DFT results

PET-OMAD-S (machine-learned potential) run on ordered Ga₀.₃₇₅Al₀.₆₂₅Sb (space group R3m) finished: lowest q = 0 optical phonon frequency ν_opt (minus sign if imaginary) = 24.30 cm-1, directionally averaged lattice thermal conductivity κL at 300 K = 25.53 W m-1 K-1, in-plane (⊥ c) lattice thermal conductivity at 300 K = 27.37 W m-1 K-1, κL,c(300 K) = 21.84 W m-1 K-1, Tr(κL)/3 at 300 K with zero isotopic mass variance = 25.94 W m-1 K-1
SOGGA run on CuInS₂ (copper indium sulfide) (space group P3m1) finished: enthalpy of formation = -0.42 eV atom⁻¹ [experimental value: CuInS2 (I-42d): formation enthalpy = -221.7 kJ/mol]
PET-MAD-S 1.6 (machine-learned potential) run on CaGa₂SiN₄ (space group I-42m) finished: C44 = 135.1 GPa, ν (Hill average) = 0.289, speed of sound (longitudinal, polycrystalline) = 7.541 km s⁻¹, aggregate shear-wave velocity VS = 4.109 km s⁻¹, Debye temperature from elastic constants = 600.4 K
HSE06+BSE run on Mg2PN3 (space group Cmc21), +2% biaxial strain in the (100) plane finished: binding energy E_bind of the lowest momentum-direct exciton = 0.611 eV, spectral position of the lowest-energy bright exciton = 5.128 eV, index of refraction at 589 nm (excitons included) = 2.172
PBEsol run on CaAu2Al (space group P63/mmc) finished: compression modulus = 71 GPa
r2SCAN+rVV10 run on Y4Fe4B3C (space group I4mm) finished: cell volume per atom = 15.5 A^3/atom
HSE06 run on intermetallic TiNbWAl (space group P4mm), at p = 2.5 GPa (remark: without LO-TO splitting) finished: highest-frequency Γ mode without LO–TO splitting = 322 cm-1
r2SCAN run on CdTiSeO₆ (space group P312) (remark: without LO-TO splitting) finished: highest-frequency Γ mode without LO–TO splitting = 701 cm-1
r2SCAN run on Cd₄BeTe₅ (cadmium beryllium telluride) (space group R3m) finished: theoretical energy gap = 1.38 eV
WC run on MgCd2ZnSe4 (space group R3m) finished: enthalpy of formation = -0.73 eV atom⁻¹
WC run on intermetallic HfAuAgZn (space group F-43m) (remark: without LO-TO splitting) finished: highest-frequency Γ mode without LO–TO splitting = 152 cm-1
r2SCAN+D3(BJ) run on ordered InTe₀.₂₅Se₀.₅S₀.₂₅ (space group Cm) finished: theoretical energy gap = 0.85 eV